We ran r²SCAN on Ag2MgGeS4 (Pc) and found that its volume is 22.4 Å³/atom.

We ran r²SCAN on Cu2ZnSiSeS3 (Cm) and found that its shear modulus is 36 GPa and its Young's modulus is 96 GPa.

When HgBeS2 (I-42d) is calculated with an optimally tuned hybrid (PBE-based), the tuned share of exact exchange at short range is 26.5 % and the spread of the Wannier function that it's tuned on is 2.40 Å².

Measurements on B6As (R-3m) find a density of 3.583 g/cm³ (boron carbide type, rhombohedral, 300 K, X-ray). When boron subarsenide (B6As) is calculated with r²SCAN, the density is 3.60 g/cm³, the energy above competing phases is -180 meV/atom and the cohesive energy is 5.93 eV/atom.

When Pd3Sb (Pmma) is calculated with r²SCAN, the net moment is 0.00 μB/atom.

When the (103) Fe7Ni3 surface (P4/mmm) is calculated with r²SCAN, the surface energy is 2.51 J/m2.

When Cu2VO3(PO4) (Cc) is calculated with r2SCAN+U+rVV10, the density is 4.06 g/cm³ and the energy above competing phases is 20 meV/atom.

We ran r2SCAN+rVV10 on the (010) Bi3AlO6 surface (Cmc21) (remark: the crystal distorts in a learned potential) and found that its semilocal ionisation energy is 6.28 eV and its semilocal electron affinity is 3.40 eV.

We ran HSE06 on CaCTeO5 (Pbca) and found that its theoretical least direct gap is 5.45 eV.

We ran r2SCAN+rVV10 on Cu3Ga (P63/mmc) and found that its energy of formation is -0.11 eV/atom.

When VMnFe4Si2 (R-3m) is calculated with r²SCAN, the density is 7.41 g/cm³, the energy above competing phases is 40 meV/atom, the cohesive energy is 4.76 eV/atom and the states at Fermi level is 0.33 per eV per atom.

We ran r2SCAN+rVV10 on the (21-30) Y4AlN3 surface (P63/mmc) and found that its work function is 2.58 eV.

We ran r2SCAN+U on Mn6Au(P3O10)(P2O7)2 (P21/m) and found that its largest atomic moment is 4.26 μB, its magnetisation is 0.00 T and its lead of parallel spins over the best other order is -3 meV per magnetic atom.

We ran r²SCAN on the (111) surface of Ru (Fm-3m) and found that its surface energy is 2.56 J/m2.

We ran r²SCAN on the (310) Hf4N surface (Pm-3m) and found that its surface energy is 2.21 J/m2.

When KUBr6 (R-3) is calculated with HSE06, the theoretical band gap is 2.85 eV.

When SrNbO3 (Pnma) is measured, the volume is 13.07 Å³/atom (diffraction). We ran r²SCAN on SrNbO3 (Pnma) and found that its volume is 13.1 Å³/atom.

We ran HSE06 on Cs2TiO3 (Cmcm) and found that its energy of formation is -2.43 eV/atom.

When MnPd2 (I4/mmm) is calculated with r²SCAN, the density is 10.04 g/cm³, the energy above competing phases is 28 meV/atom, the cohesive energy is 4.24 eV/atom and the states at Fermi level is 0.28 per eV per atom.

Experimentally, CsPr(CO3)2 (P-1) has a volume of 14.95 Å³/atom (diffraction). When CsPr(CO3)2 (C2/c) is calculated with r2SCAN+rVV10, the volume is 15.2 Å³/atom.

When Ta8ON11 (Pm) (nonmagnetic calculation) is calculated with r²SCAN, the volume is 10.0 Å³/atom.

We ran r²SCAN on the (100) surface of Cd5TeSe4 (I-4m2) and found that its surface energy is 0.34 J/m2.

We ran r2SCAN+U+rVV10 on SrMn2F6 (P-31m) and found that its bulk modulus is 68 GPa.

When NbRh4In3 (I4/mmm) is calculated with r²SCAN, the net moment is 0.00 μB/atom.